How well do first-principles methods describe ScAu4 (I4/m)?

Formation energy
- expt.: -286.5 kJ/mol, or -0.5939 eV/atom (formation enthalpy, high-temperature direct synthesis calorimetry)
- calculated, DFT-LDA: -0.625 eV/atom
- calculated, r2SCAN meta-GGA: -0.583 eV/atom
- calculated, PET-MAD-S 1.6 (machine-learned potential): -0.571 eV/atom
- calculated, MS2: -0.58 eV/atom
- calculated, HSE06 hybrid DFT: -0.583 eV/atom
- calculated, r²SCAN+SOC: -0.607 eV/atom
- calculated, BEEF-vdW: -0.51 eV/atom
- calculated, r²SCAN+rVV10: -0.583 eV/atom
- calculated, DFT (PBEsol): -0.587 eV/atom
- calculated, DFT (PBE): -0.561 eV/atom
- calculated, optPBE-vdW: -0.571 eV/atom
- calculated, MACE-MPA-0 (machine-learned potential): -0.519 eV/atom